DFT results

When the (100) surface of Sc5NO5 (C2/m) (4.7 Å film) is calculated with r2SCAN meta-GGA, the work function is 2.2 eV.

When Ag substituting for Rh in C15 LaRh2 (Fd-3m) (1 in 16) is calculated with r2SCAN+rVV10, the substitution energy is 0.8 eV.

When a (112̄0)-oriented surface of Sc₄Pt₃Ga (R3̄m) (4.6 Å slab) is calculated with HSE06 hybrid DFT (remark: doubtful: it includes the strain energy of another functional's geometry), the surface energy is 1.2 J/m2.

When Ba₂V₃O₉ (P2₁) is calculated with PBEsol+SOC, the largest spin moment on one atom is 0.915 μB and the largest orbital moment on one atom, in size is 0.038 μB.

We ran r2SCAN-L on CaMgCu (P2₁/c) (remark: doubtful: it includes the strain energy of another functional's geometry) and found that its formation energy is -0.1 eV/atom.

We ran r2SCAN meta-GGA on the (11-20) surface of HfZr2N (R-3m) (9.6 Å film) and found that its density of states within about 0.2 eV of the Fermi level is 0.945 states/eV per atom.

We ran HISS on a (100)-oriented surface of BaMgO₂ (P4/nmm) (11.8 Å slab) and found that its calculated band gap is 4.4 eV.

When a (001)-oriented surface of MgPd₂ (Pnma) (8.1 Å slab) is calculated with PET-OMat-S (machine-learned potential), the surface energy is 1.3 J/m2.

We ran GGA-PBEsol on Re substituting for Mo (next to 6 S) in MoVS3Te (P-6m2) (1 in 6) and found that its density of states within about 0.4 eV of the Fermi level is 0.560 states/eV per atom, its net spin moment of the cell is 0.000 μB and its largest spin moment on one atom is 0.000 μB.

We ran HSE06 hybrid DFT on a neutral F interstitial in NaBaGaF6 (P312) (27-atom cell) and found that its calculated widest gap near the Fermi level is 4.636 eV, its calculated gap between filled and empty levels is 3.864 eV, its net spin moment of the cell is 1 μB and its largest spin moment on one atom is 0.661 μB.

When Co₃PdNi₄ (Pmm2) is calculated with r2SCAN meta-GGA, the lattice constant a is 2.515 Å, the lattice constant b is 3.510 Å and the lattice constant c is 10.17 Å.

We ran GGA-PBEsol on Bi₄O₄TeS (Cmmm) and found that its energy of mixing from Bi2O2S and Bi2O2Te in the Pnnm structure is 21.06 meV/atom.

In the lab, NaMoTl2F6 (Fm-3m) shows a = 8.64 Å (powder, X-ray diffraction). We ran r2SCAN meta-GGA on NaMoTl₂F₆ (Fm3̄m) and found that its lattice constant a is 8.601 Å.

We ran MACE-MPA-0 (machine-learned potential) on a (100)-oriented surface of MgSeO₃ (Pnma) (11.8 Å slab) and found that its surface energy is 0.6 J/m2.

When the Vac(Pd)[0] defect in Sc₂PdAg (Fm3̄m) (32-atom supercell) is calculated with MS-B86bl, the density of states within about 0.4 eV of the Fermi level is 0.746 states/eV per atom.

We ran MS1 on a (001)-oriented surface of RbNaZnS₂ (C2/c) (10.6 Å slab) and found that its calculated band gap is 2.8 eV.